Calculated properties

Ca1 Ir2 Zr1 [P4/mmm] / r²SCAN+SOC / formation enthalpy: -0.69 eV atom⁻¹
C3 Hf1 Nb1 Ta1 [Imm2] / r²SCAN+SOC / formation enthalpy: -0.88 eV atom⁻¹
Y2ZnAl3 [P63/mmc] / GGA-PBEsol / formation enthalpy: -0.49 eV atom⁻¹
Al2 Ge1 Mg1 N4 [I-42m] / WC (remark: doubtful: it includes the strain energy of another functional's geometry) / formation enthalpy: -1.03 eV atom⁻¹
Mg1 S7 Se1 Zn7 [P3m1] / GGA-PBEsol / formation enthalpy: -0.86 eV atom⁻¹
Al2 C1 O1 [P-4m2] / LDA / formation enthalpy: -1.39 eV atom⁻¹
Er2 Ga1 La1 [P4/mmm] / r²SCAN (remark: doubtful) / formation enthalpy: -0.38 eV atom⁻¹
double antiperovskite Na6OSI2 / HSE / formation enthalpy: -1.30 eV atom⁻¹
Al1 Co2 Fe1 [P4/mmm] / BLYP / formation enthalpy: -0.32 eV atom⁻¹; vs experiment: Al1 Co2 Fe1 (alloy, Pm-3m): formation enthalpy = -90 kJ/mol (298 K, high-temperature direct synthesis calorimetry)
In1 Sn1 Zn2 [Fm-3m] / r²SCAN / formation enthalpy: 0.23 eV atom⁻¹
Cu1 Ga2 Zr1 [P4/nmm] / r²SCAN+rVV10 / formation enthalpy: -0.40 eV atom⁻¹
NbSeS4 [C2/c] / rVV10 / formation enthalpy: -0.50 eV atom⁻¹
Mo5 S2 Se6 Te2 [P3m1] / vdW-DF3-opt1 / formation enthalpy: -0.45 eV atom⁻¹
P4 Sn3 [P-43m] / LDA / formation enthalpy: 0.05 eV atom⁻¹
Ba1 Fe1 O6 Se1 [P312] / r²SCAN / formation enthalpy: -1.60 eV atom⁻¹
Au2 Mo3 Ti3 [R32] / PET-MAD-S 1.6 (machine-learned potential) / formation enthalpy: -0.18 eV atom⁻¹
Al5 As2 P2 Sb1 [I-4m2] / LDA / formation enthalpy: -0.43 eV atom⁻¹
CaOBr [C2/m] / revTPSS (remark: doubtful: it includes the strain energy of another functional's geometry) / formation enthalpy: -2.07 eV atom⁻¹
Ba1 Li1 Sb2 Tl1 [I-4m2] / GGA-PBEsol / formation enthalpy: -0.59 eV atom⁻¹
AlAsSiSe [P3m1] / PET-MAD-S 1.6+D3(BJ) (machine-learned potential) / formation enthalpy: -0.47 eV atom⁻¹
Pd3Si2 [P-3m1] / LDA / formation enthalpy: -0.54 eV atom⁻¹
Cd3 S2 Te2 Zn1 [Pmm2] / r²SCAN / formation enthalpy: -0.67 eV atom⁻¹
Mg2 O8 Sn3 [C2/m] / GGA-PBEsol / formation enthalpy: -1.99 eV atom⁻¹
Ti2AlC MAX phase [P63/mmc] / TM / formation enthalpy: -0.77 eV atom⁻¹